First-principles data

Compound, Symmetry, Method, Result, experiment
CuGaSnS4, I-4, HSE, theoretical least direct gap 2.09 eV, -
scrutinyite-type tin dioxide, -, HSE, theoretical least direct gap 3.22 eV; theoretical band gap with spin-orbit coupling 3.22 eV; density 7.07 g/cm³; energy above competing phases 19 meV/atom, "SnO2 (Pbcn): band gap 3.74 eV (film, optical transmission); SnO2 (cassiterite, P42/mnm): density 6.99 g/cm³ (pure material)"
ZnNiF6, R-3, HSE, theoretical least direct gap 3.69 eV, -
Na8SnO6, P6_3cm, HSE, theoretical least direct gap 2.67 eV, -